DFT results

- GaAs: MN15-L theoretical smallest direct gap 1.676 eV [expt.: band gap = 1.42 eV (zincblende, 300 K, spectroscopic ellipsometry)]
- Cs₄Na₂PAs [P6̄m2]: HSE06 (remark: doubtful: it relaxed to a cell whose proportions differ from the given one's by over 8%) theoretical smallest direct gap 0.764 eV